vdW-DF2 predicts that Ba3Lu2O6 in I4/mmm, no. 139 (remark: doubtful: it includes the strain energy of another functional's geometry) has an E_f of -3.49 eV/atom. DFT (r2SCAN) predicts that Pb8Te3SeH8 in C2/m has a computed band gap of 0.00 eV. DFT (PBEsol) predicts that NaNdO2 in R-3m, no. 166 (at 3 GPa) has a net magnetic moment μ of 0.75 Bohr magnetons per atom. DFT (PBEsol) gives Nb2Co5NiAl4 in I4/mmm, no. 139 an E_f of -0.47 eV/atom. Measurements on GaAs0.75Sb0.25 (alloy, F-43m) find a band gap of 1.08 eV (film, 300 K, photoemission). MS1 gives Ga4As3Sb in P-4m2 (on the lattice of In4As3Sb) a computed band gap of 0.00 eV. In experiments on CO2 (Pa-3) at ambient pressure, the volume is 14.82 Å³/atom (150 K, diffraction). r2SCAN+D4 gives CO2 in P42/mnm (at 4 GPa) a V/N of 11.2 Å³ per atom. When unstrained MgGa (I41/a) is measured, the volume is 19.16 Å³/atom (diffraction). vdW-DF-cx predicts that MgGa in C2/m, no. 12 (+1.6% uniaxial strain along [001]) has a V/N of 19.8 Å³ per atom. LAK gives cesium tin fluoride (CsSnF3) in R3c, no. 161 a CBM effective mass of 0.69 m0.